Calculated properties

| Formula | Symmetry | System | Functional | Result | experimental value |
|---|---|---|---|---|---|
| ordered In1.5Al0.5NP | P3m1, trigonal | - | r²SCAN | average DOS within approximately ±0.2 eV of the Fermi level 0.069 states/eV per atom | - |
| L12-ordered AgAu3 | - | - | r²SCAN | Poisson's ratio (Hill) 0.416; polycrystalline P-wave velocity 3.251 km/s; polycrystalline transverse sound velocity 1.230 km/s; elastic Debye temperature θD 159.5 K | - |
| AlGaSe3 | R-3, rhombohedral | - | GGA-PBE | average DOS within approximately ±0.2 eV of the Fermi level 0.010 states/eV per atom | - |
| AlCuRu | Imma, orthorhombic | - | GGA-PBEsol | average DOS within approximately ±0.2 eV of the Fermi level 0.667 states/eV per atom | - |
| ordered Ga0.5Al0.5P0.875As0.125 | P3m1, trigonal | +1% [0001] uniaxial strain | GGA-PBEsol | calculated Eg 1.00 eV | - |
| 4H-Ge | - | under +1.8% shear between [1-100] and [11-20] | Tersoff (force field) | E_strained − E_unstrained 1.343 meV per atom; stress in shear 1.050 GPa | - |
| rock-salt InN | - | - | r²SCAN | polycrystalline shear modulus in the Voigt-Reuss-Hill approximation 106.9 GPa; Hill-averaged Young's modulus 269.1 GPa; elastic stiffness c11 289.9 GPa; elastic stiffness c12 133.6 GPa; elastic stiffness c44 131.9 GPa | - |
| Fe6Ge3LuSi3 | P-6m2, hexagonal | - | SevenNet-l3i5 (machine-learned potential) | atomic volume 13.2 Å³/atom | - |
| cubic O3SrZr | - | - | GGA-PBE | atomic volume 14.6 Å³/atom | O3SrZr (Pnma): volume 13.79 Å³/atom (diffraction) |
| ordered GeS0.25Se0.75 | Pm, monoclinic | - | rev-vdW-DF2 | electron effective mass m* 0.25 mₑ | - |
| cubic NZr | - | - | LDA | average DOS within approximately ±0.2 eV of the Fermi level 0.324 states/eV per atom; ⟨vF⟩ 10.42 10⁵ m/s | - |
| B4 OZn | - | -3% equibiaxial strain in (11-20) | WC | calculated direct band gap 0.622 eV | unstrained OZn (wurtzite, P63mc): band gap 3.37 eV |